First-principles data

We ran HSE06+D3 on BN (P6$_3$mc) and found that its calculated minimum direct energy gap is 9.36 eV, its density is 3.58 g/cc and its energy relative to competing phases is 14 meV atom⁻¹. Experiment gives BN (hexagonal (h-BN), P63/mmc) a smallest direct gap of 6.45 eV (film, doped, 300 K, photocurrent excitation spectroscopy). Experiment gives BN (zincblende, F-43m) a density of 3.45 g/cm³ (experimental, not X-ray).
We ran r2SCANh on C$_2$Ca (P2) and found that its calculated minimum direct energy gap is 1.71 eV, its density is 2.19 g/cc and its energy relative to competing phases is 161 meV atom⁻¹. In the lab, C2Ca (C11 tetragonal, I4/mmm) shows a density of 2.22 g/cm³.